Calculated properties

We ran DFT (PBEsol) on GaAl5N3P3 (Cm) (-0.5% biaxial strain in the (001) plane) and found that its cell volume per atom is 14.7 Å³/atom. When AlGaCu2O4 (P-3m1) (+1.2% biaxial strain in the (0001) plane) is calculated with DFT (PBEsol), the out-of-plane strain normal to (0001) is -0.459 %. We ran PBE+D3 on 4H-SnS2 (P63mc) and found that its cell volume per atom is 23.3 Å³/atom. When VTi3B4 (Pm) (+3% biaxial strain in the (001) plane) is calculated with vdW-DF2, the calculated VBM–CBM gap is 0.00 eV. We ran PBE0@PBE on ZnMgSi2N4 (P21) and found that its calculated smallest direct gap is 6.230 eV. When PdNiGe2 (P21/m) (+1% biaxial strain in the (001) plane, other dimensions held) is calculated with DFT (PBE), the near-Fermi-level density of states (DOS, window half-width ≈ 0.2 eV) is 0.371 states/eV per atom, the strain energy per atom is 2.509 meV per atom and the average in-plane normal stress (+ tensile, − compressive) is 2.737 GPa. We ran DFT (PBE) on W2CsC6 (Fd-3m) and found that its calculated VBM–CBM gap is 0.00 eV. We ran PBE+D3(BJ) on W4S5Se3 (Pm) (+1% biaxial strain in the (001) plane, other dimensions held) and found that its calculated VBM–CBM gap is 0.74 eV. When HgCl (I4/mmm) is calculated with r²SCAN+D4, the cell volume per atom is 27.5 Å³/atom. Experimentally, HgCl (I4/mmm) has a volume of 27.35 Å³/atom (diffraction). When Ag2Cu3Se4 (P-43m) is calculated with r2SCAN meta-GGA (remark: doubtful), the near-Fermi-level density of states (DOS, window half-width ≈ 0.2 eV) is 0.736 states/eV per atom. When W is calculated with optB88-vdW, the near-Fermi-level density of states (DOS, window half-width ≈ 0.2 eV) is 0.467 states/eV per atom, the average Fermi velocity is 8.075 10⁵ m/s, the G_Hill is 147.1 GPa, the Young's modulus (Voigt–Reuss–Hill average) is 379.7 GPa, the stiffness matrix element C11 is 511.4 GPa and the stiffness matrix element C12 is 198.6 GPa. In experiments on W (Im-3m), the shear modulus is 160.6 GPa (bcc), the Young's modulus is 390 GPa, the C11 is 501 GPa (cubic, single crystal, 293 K) and the C12 is 205.8 GPa (single crystal, 293 K, ultrasonic). We ran WC on rock-salt YAs (Fm-3m) (on the lattice of YP) and found that its near-Fermi-level density of states (DOS, window half-width ≈ 0.2 eV) is 0.119 states/eV per atom. We ran rSCAN on HgI (Pm-3m) and found that its near-Fermi-level density of states (DOS, window half-width ≈ 0.2 eV) is 0.331 states/eV per atom and its average Fermi velocity is 8.624 10⁵ m/s. When TiO2 (P6222) is calculated with MACE-MPA-0 (machine-learned potential), the cell volume per atom is 20.2 Å³/atom. In experiments on TiO2 (P42/mnm), the volume is 10.41 Å³/atom (diffraction). We ran DFT-LDA on In4P3Sb (Amm2) and found that its Debye characteristic temperature from elastic data is 263.4 K. We ran DFT (PBEsol) on cubic PbCsBr3 (-0.75% biaxial strain in the (001) plane) and found that its mh* (harmonic average over directions) is 0.106 m₀. As measured, unstrained PbCsBr3 (Pnma) has a hole mass of 0.26 m_e (angle-resolved photoelectron spectroscopy).